Computed values

* ordered Ga0.25Al0.75N (space group No. 115), under biaxial strain of -3.6% in the (110) plane: DFT-r2SCAN lattice parameter a 3.116 Å, length of lattice vector c 8.471 Å, mass density 4.184 g/cm³, mean nearest-neighbour distance 1.876 Å, d_min(Al–first shell) 1.866 Å, longest Al–X distance (X = first-shell neighbor) 1.874 Å
* CrSbS3 (space group No. 156): rev-vdW-DF2 E_f -0.36 eV/atom
* SnPdSc (space group No. 216): DFT-PBEsol DOS near EF (about ±0.2 eV) 0.938 states/eV per atom, ⟨vF⟩ 3.352 10⁵ m/s, G_Hill 34.93 GPa, isotropic Young's modulus in the Voigt–Reuss–Hill (VRH) scheme 94.34 GPa, elastic modulus C11 155.9 GPa, elastic modulus C12 79.74 GPa
* CuP2 (space group No. 14), uniaxially strained by +2.4% along [010], zero transverse strain: DFT-PBEsol (remark: doubtful) direction-averaged hole mass mh (harmonic mean) 0.407 mₑ
* ordered Zr0.5Hf0.5TaSi (space group No. 38), at 6 GPa: DFT-r2SCAN cell volume per atom 17.1 Å^3/atom
* ordered MoS1.5Se0.5 (space group No. 11), (001)-plane biaxial strain: +2.4%, cell clamped out of plane: r2SCAN+D3(BJ) energy relative to the unstrained structure 16.90 meV/atom, half-trace of the in-plane stress tensor (compression negative) 6.033 GPa
* ε-HfH2 (space group I4/mmm): DFT (LDA) elastic Debye temperature θD 289.2 K
* ordered Al0.75In0.25N (space group No. 139), uniaxially strained by +2.4% along [001], zero transverse strain: DFT-PBEsol theoretical smallest direct gap 3.171 eV
* Pb2ScKS6 (space group No. 38): DFT-r2SCAN cell volume per atom 31.3 Å^3/atom
* LaSiGeTaO8 (space group No. 119), under biaxial strain of +0.75% in the (100) plane: PET-OMAD-S (machine-learned potential) energy relative to the unstrained structure 1.811 meV/atom, half-trace of the in-plane stress tensor (compression negative) 3.044 GPa
* SnSrO3 (space group No. 74), under biaxial strain of -4.5% in the (001) plane: PET-OMat-S (machine-learned potential) energy relative to the unstrained structure 49.49 meV/atom, half-trace of the in-plane stress tensor (compression negative) -13.79 GPa
* ordered GeS1.75Se0.25 (space group No. 156): DFT (LDA) theoretical band gap Eg 0.00 eV
* ordered Sn0.25Ge0.5Si0.25 (space group No. 8), -1.5% uniaxial deformation along [100]: DFT-PBE lattice parameter a 13.63 Å, b lattice parameter 4.186 Å, length of lattice vector c 7.273 Å, mass density 4.742 g/cm³, mean nearest-neighbour distance 2.494 Å, d_min(Si–first shell) 2.422 Å
* ReNb2WS8 (space group No. 187): revTPSS DOS near EF (about ±0.4 eV) 0.509 states/eV per atom
* GaCuSSe (space group No. 156), under biaxial strain of -1% in the (11-20) plane: PBE+D3 DOS near EF (about ±0.2 eV) 0.258 states/eV per atom, ⟨vF⟩ 2.434 10⁵ m/s
* Y2ZnO4 (space group R3m), -3% biaxial strain in the (11-20) plane: DFT-PBE theoretical band gap Eg 2.31 eV
* TaLi2SbN4 (space group No. 12): DFT (LDA) cell volume per atom 10.5 Å^3/atom
* 8H-SiC, -4.5% uniaxial deformation along [0001]: DFT-r2SCAN me* 0.38 mₑ; vs experiment: unstrained SiC (phase not stated): electron mass 0.6 m_e
* Ge2SiC (space group No. 187): DFT (LDA) E_f 1.32 eV/atom
* ordered Zr1.5Ti1.5C2 (space group No. 156): DFT (LDA) (remark: doubtful) DOS near EF (about ±0.2 eV) 0.254 states/eV per atom
* ordered Mg0.25Zn0.75O (space group No. 9): PET-OMat-S (machine-learned potential) relative energy E_rel (reference: Pc ordering) 0.036 meV/atom
* Pt2CoFe (space group No. 123): DFT-PBEsol magnetic moment 1.38 μB/atom
* Ni2Pt3Ge2Si3 (space group No. 65): DFT-PBE (remark: doubtful: it includes the strain energy of another functional's geometry) E_f -0.24 eV/atom
* gamma-Si3N4, at 15 GPa: DFT-PBEsol theoretical smallest direct gap 3.472 eV; vs experiment: Si3N4 (Fd-3m) at ambient pressure: band gap 4.85 eV (powder, soft X-ray emission and absorption)
* ordered In0.5Ga0.5As0.5Sb0.5 (space group No. 160): DFT-r2SCAN (remark: doubtful: it includes the strain energy of another functional's geometry) E_f -0.32 eV/atom
* NiSi2 (space group No. 140), under biaxial strain of +0.8% in the (001) plane: DFT-PBEsol lattice parameter a 5.552 Å, length of lattice vector c 4.822 Å, mass density 5.133 g/cm³, mean nearest-neighbour distance 2.418 Å, d_min(Ni–first shell) 2.411 Å, longest Ni–X distance (X = first-shell neighbor) 2.421 Å; vs experiment: unstrained NiSi2 (cubic, Fm-3m): density 4.803 g/cm³
* SrPd2Ge2 (space group I4/mmm): DFT-PBEsol ρ0λ along c 11.74 10⁻¹⁶ Ω m²
* rock-salt NaCl (space group No. 225): DFT-PBE bulk modulus B 24 GPa; vs experiment: bulk modulus 24.3 GPa
* VF2 (space group P42/mnm), +0.5% biaxial strain in the (001) plane: PBE+U theoretical band gap Eg 1.97 eV
* AlCuZrHf (space group No. 216): PET-OMat-S (machine-learned potential) cell volume per atom 18.4 Å^3/atom
* rutile CoF2, (001)-plane biaxial strain: +1.6%, cell clamped out of plane: HSE03 theoretical band gap Eg 4.56 eV
* AlBiSc2O6 (space group No. 146): DFT-PBEsol E_f -2.87 eV/atom